DFT results

Calculations on a sheet of In4TeSe2S in No. 8 (1-layer) with HSE06@PBE yield a computed direct gap Eg,dir of 2.005 eV.
Calculations on the (110) facet of zinc-blende AlN (10.8 Å thick film) with r2SCAN yield a computed direct gap Eg,dir of 3.320 eV. Experiment gives AlN (F-43m) a smallest direct gap of 5.93 eV (film, spectroscopic ellipsometry).
With PBE+D4, we obtain for LaLuO3 in No. 11 a computed direct gap Eg,dir of 4.026 eV. When LaLuO3 (perovskite, Pnma) is measured, the optical gap is 5.6 eV.
With HSE06@PBE, we obtain for γ-InSe in R3m a computed direct gap Eg,dir of 0.867 eV. When it is measured, the smallest direct gap is 1.35 eV (rhombohedral).
With PBE0@PBE, we obtain for the (10-10) facet of wurtzite AlSb in No. 186 (3.8 Å thick film) a computed direct gap Eg,dir of 3.470 eV. In experiments on bulk AlSb (cubic), the smallest direct gap is 2.3 eV (4.2 K, at the Γ point).
Calculations on the (10-10) facet of 2H-ZnSe (13.8 Å thick film) with WC yield a computed direct gap Eg,dir of 1.612 eV. In the lab, bulk ZnSe (wurtzite, P63mc) shows a band gap of 2.8 eV (300 K, direct).
With HSE06, we obtain for CdZnTe2 in P3m1 a computed direct gap Eg,dir of 1.701 eV.
With PBE0@PBE, we obtain for a sheet of In6Se5S in Cm (1 layer) a computed direct gap Eg,dir of 3.132 eV.
With PBE+D3(BJ), we obtain for a sheet of CdCl2 in R-3m (1 layer) a computed direct gap Eg,dir of 3.966 eV. Experimentally, bulk CdCl2 (R-3m) has a band gap of 6.4 eV (single crystal, near-normal-incidence reflectance).
With PBE, we obtain for a sheet of W2Se3Te in No. 12 (number of layers: 2) a computed direct gap Eg,dir of 1.275 eV.
With r2SCAN, we obtain for the (11-20) facet of MgCdSSe in No. 156 (8.3 Å thick film) a computed direct gap Eg,dir of 2.812 eV.
Calculations on the (11-20) surface of Al2PAs in P3m1 (11.9 Å film) with HSE06 yield a computed direct gap Eg,dir of 2.370 eV.
With GLLB-SC, we obtain for a sheet of β-GaSe (1-layer) a computed direct gap Eg,dir of 3.401 eV. In experiments on bulk GaSe (P63/mmc), the smallest direct gap is 1.97 eV (powder, diffuse reflectance).
Calculations on the (001) facet of Al4GeO8 in No. 12 (15.2 Å thick film) with PBE yield a computed direct gap Eg,dir of 1.899 eV.
Calculations on the (100) surface of Si3GeSn2 in I-4m2 (6.2 Å film, hydrogen-capped) with PBEsol yield a computed direct gap Eg,dir of 0.982 eV.
With PBE, we obtain for the (11-20) facet of InAlAsP in No. 156 (8.2 Å thick film) a computed direct gap Eg,dir of 1.656 eV.
With PBE, we obtain for the (010) facet of MgHf2O5 in No. 63 (10.4 Å thick film) a computed direct gap Eg,dir of 3.555 eV.
With PBE0@PBE, we obtain for the (110) facet of LaNO4 in No. 141 (5.0 Å thick film) a computed direct gap Eg,dir of 5.652 eV.
With HSE06@PBE, we obtain for the (11-20) facet of wurtzite BN (5.1 Å thick film) a computed direct gap Eg,dir of 5.430 eV. As measured, BN (hexagonal (layered), P63/mmc) has a smallest direct gap of 6.42 eV (film, 300 K, photocurrent excitation spectroscopy).
With PBE, we obtain for the (110) facet of rock-salt LiCl in No. 225 (3.6 Å thick film) a computed direct gap Eg,dir of 5.294 eV. In the lab, bulk LiCl (Fm-3m) shows a band gap of 9.5 eV (approximate, exciton absorption not clearly separated, optical absorption).
Calculations on a sheet of ZrPtS2Se2 in No. 6 (1-layer) with HSE06@PBE yield a computed direct gap Eg,dir of 1.589 eV.
With PBE, we obtain for the (001) surface of Ge in P43212 (10.5 Å film, hydrogen-capped) a computed direct gap Eg,dir of 1.343 eV.
Calculations on a sheet of beta-ZrNCl (1-layer) with HSE06 yield a computed direct gap Eg,dir of 3.212 eV. When bulk ZrNCl (R-3m) is measured, the smallest direct gap is 3.4 eV (at an unstated temperature, by optical absorption).
Calculations on the (11-20) facet of NaLiAl2S4 in No. 156 (9.6 Å thick film) with PBEsol yield a computed direct gap Eg,dir of 2.257 eV.